Calculated properties

PET-OMat-S (machine-learned potential) gives monoclinic HgZnCd<sub>4</sub>Se<sub>5</sub>Te (space group #8) a volume per atom of 30.0 Å3/atom. DFT (r2SCAN) predicts that trigonal Tl<sub>2</sub>S (space group #164) has a volume per atom of 31.8 Å3/atom. When Tl2S (P-3m1) is measured, the volume is 28.71 Å³/atom (diffraction). DFT (PBEsol) predicts that β-Cr2N (space group P-31m) (+1% uniaxial strain along [1-100]) has a volume per atom of 9.4 Å3/atom. As measured, unstrained Cr2N (P-31m) has a volume of 9.97 Å³/atom (diffraction). BEEF-vdW predicts that Heusler GaCo<sub>2</sub>Fe has a volume per atom of 11.8 Å3/atom. As measured, it has a volume of 11.80 Å³/atom (diffraction). DFT (r2SCAN) predicts that Zr2IrRu3 (space group R-3m) (+1.5% biaxial strain in the (0001) plane) has a volume per atom of 16.8 Å3/atom. SevenNet-0+D3(BJ) (machine-learned potential) predicts that Bi3Se3O2 (space group I4/mmm) (at 2 GPa) has a volume per atom of 21.8 Å3/atom. DFT (PBEsol) gives orthorhombic Pt<sub>5</sub>Fe (space group #65) (spin-restricted) a volume per atom of 14.2 Å3/atom. DFT (LDA) predicts that monoclinic ordered Ga<sub>0.8</sub>Al<sub>0.2</sub>Sb (space group #8) ((11-20) biaxial strain, ε = +1.6%) has a volume per atom of 28.6 Å3/atom. hybrid DFT (HSE06) gives tetragonal CdAgAsS<sub>4</sub> (space group #82) a volume per atom of 25.9 Å3/atom. DFT (PBEsol) predicts that tetragonal Au<sub>3</sub>Mn<sub>2</sub> (space group #139) ((001) biaxial strain, ε = +2%) has a volume per atom of 16.2 Å3/atom. DFT (PBEsol) gives trigonal BiInCuCo<sub>3</sub> (space group #156) a volume per atom of 14.0 Å3/atom. rVV10 gives orthorhombic CH<sub>2</sub>ClI (space group #33) ((001) biaxial strain, ε = -1%) a volume per atom of 19.1 Å3/atom. Experimentally, unstrained CH2ClI (Pna21) has a volume of 20.71 Å³/atom (180 K, diffraction). DFT (r2SCAN) predicts that monoclinic Al<sub>2</sub>W<sub>3</sub>Mo<sub>2</sub>Ta (space group #5) has a volume per atom of 15.6 Å3/atom. DFT (r2SCAN) predicts that trigonal AlBN<sub>2</sub> (space group #156) ((0001) biaxial strain, ε = +1.5%) has a volume per atom of 8.4 Å3/atom. DFT (PBEsol) gives AlTa4W5 (space group P4/mmm) a volume per atom of 16.3 Å3/atom. DFT (r2SCAN) predicts that triclinic KHCO<sub>3</sub> (space group #2) has a volume per atom of 12.5 Å3/atom. MACE-MPA-0 (machine-learned potential) predicts that tetragonal PdIr<sub>4</sub>Nb<sub>5</sub> (space group #123) (uniaxial [001] strain of -2%) has a volume per atom of 16.1 Å3/atom. SG4 gives monoclinic In<sub>5</sub>P<sub>2</sub>Bi<sub>2</sub>Sb (space group #5) a volume per atom of 31.5 Å3/atom. HISS gives rhombohedral PtCoTi<sub>2</sub>Si<sub>2</sub> (space group #160) a volume per atom of 15.4 Å3/atom. MACE-MPA-0 (machine-learned potential) gives VSi (space group P213) a volume per atom of 13.3 Å3/atom. DFT (LDA) gives W2Co3Ag3 (space group Amm2) a volume per atom of 13.7 Å3/atom. MACE-MPA-0+D3(BJ) (machine-learned potential) gives rhombohedral Sr<sub>2</sub>SiGeH<sub>12</sub> (space group #166) a volume per atom of 10.3 Å3/atom. hybrid DFT (HSE06) gives Ba3GeO4 (space group P4/mmm) a volume per atom of 19.5 Å3/atom. MACE-MPA-0 (machine-learned potential) predicts that orthorhombic PbNb<sub>5</sub> (space group #65) ((010) biaxial strain, ε = -1%) has a volume per atom of 18.9 Å3/atom. DFT (r2SCAN) predicts that orthorhombic CoTi (space group #62) has a volume per atom of 13.0 Å3/atom. DFT (r2SCAN) gives Ga5Al3N4Sb4 (space group R3m) a volume per atom of 17.9 Å3/atom. vdW-DF-cx predicts that NiAs-type CrTe has a volume per atom of 22.9 Å3/atom. When it is measured, the volume is 21.31 Å³/atom (diffraction). DFT (r2SCAN) gives tetragonal NiFe<sub>2</sub>Mn (space group #123) ((001) biaxial strain, ε = -1.6%) (remark: doubtful) a volume per atom of 12.0 Å3/atom. WC predicts that cubic PdTe (space group #225) has a volume per atom of 20.9 Å3/atom. As measured, PdTe (P63/mmc) has a volume of 21.17 Å³/atom (diffraction). hybrid DFT (HSE06) predicts that monoclinic Sc<sub>3</sub>Y<sub>3</sub>AsSe<sub>5</sub> (space group #8) has a volume per atom of 22.1 Å3/atom. r²SCAN+rVV10 gives trigonal W<sub>2</sub>NbTaSe<sub>6</sub>Te<sub>2</sub> (space group #156) a volume per atom of 22.6 Å3/atom. DFT (LDA) predicts that LiIO3 (space group P63) (-1% uniaxial strain along [0001]) has a volume per atom of 12.0 Å3/atom. In the lab, unstrained LiIO3 (P63) shows a volume of 13.44 Å³/atom (diffraction).